Calculations on Lu3Ir2Hg (P4/mmm) with DFT (r2SCAN) yield a volume of 20.2 Å³ per atom.
With DFT (r2SCAN), we obtain for GdFe2Ge2 (I4/mmm) a volume of 16.9 Å³ per atom.
Calculations on Ru2Ga3 (I4/mmm) with DFT (r2SCAN) yield a volume of 13.8 Å³ per atom.
With DFT (r2SCAN), we obtain for PdPtZn (Cmmm) a volume of 14.3 Å³ per atom.
With DFT (r2SCAN), we obtain for Zr2CuAg (P4mm) a volume of 18.7 Å³ per atom.
With r2SCAN+U+rVV10, we obtain for Pb2CuO2Cl2 (I4/mmm) a volume of 17.9 Å³ per atom.
With r2SCAN+rVV10, we obtain for CsP15 (P-1) a volume of 24.8 Å³ per atom.
With DFT (r2SCAN), we obtain for SrCaOTe (P4/nmm) a volume of 25.0 Å³ per atom.
With DFT (r2SCAN), we obtain for RbAg2F4 (C2/c) a volume of 17.2 Å³ per atom.
Calculations on CoGa2IrO8 (Cmmm) with r2SCAN+U yield a volume of 9.9 Å³ per atom.
Calculations on AuInBi (C2/m) with r2SCAN+rVV10 yield a volume of 25.9 Å³ per atom.
With DFT (r2SCAN), we obtain for Ti12AuSn3 (Pmmm) a volume of 17.6 Å³ per atom.
Calculations on C5H3CdN5O2 (P21/c) with r2SCAN+rVV10 yield a volume of 11.5 Å³ per atom. Experiment gives it a volume of 11.88 Å³/atom (293 K, diffraction).
With DFT (r2SCAN), we obtain for Li2Mg2NiPtSn2 (P-4m2) a volume of 16.0 Å³ per atom.
Calculations on RhSb (P63/mmc) with DFT (r2SCAN) yield a volume of 19.2 Å³ per atom. In experiments on RhSb (Pnma), the volume is 18.23 Å³/atom (diffraction).
With DFT (r2SCAN), we obtain for Ca2Cu3Al5 (Ibam) a volume of 18.3 Å³ per atom.
With r2SCAN+rVV10, we obtain for TlIn2PaSe4 (P2/m) a volume of 28.8 Å³ per atom.
With DFT (r2SCAN), we obtain for MoFe4 (I4/m) a volume of 12.4 Å³ per atom.
Calculations on Ca (P63/mmc) with DFT (r2SCAN) yield a volume of 43.3 Å³ per atom. In experiments on Ca (Fm-3m), the volume is 43.63 Å³/atom (299 K, diffraction).
Calculations on LiGdCu2P2 (P-3m1) with DFT (r2SCAN) yield a volume of 15.1 Å³ per atom.
Calculations on CsEr6CI12 (R-3) with r2SCAN+rVV10 yield a volume of 35.4 Å³ per atom. As measured, CsEr6CI12 (R-3) has a volume of 36.84 Å³/atom (diffraction).
With r2SCAN+rVV10, we obtain for CsBr2 (I4/mmm) a volume of 42.4 Å³ per atom.
Calculations on Li5NI2 (Immm) with DFT (r2SCAN) yield a volume of 20.4 Å³ per atom.
Calculations on rock salt RbI (Fm-3m) with r2SCAN+rVV10 yield a volume of 48.7 Å³ per atom. Experiment gives it a volume of 49.47 Å³/atom (diffraction).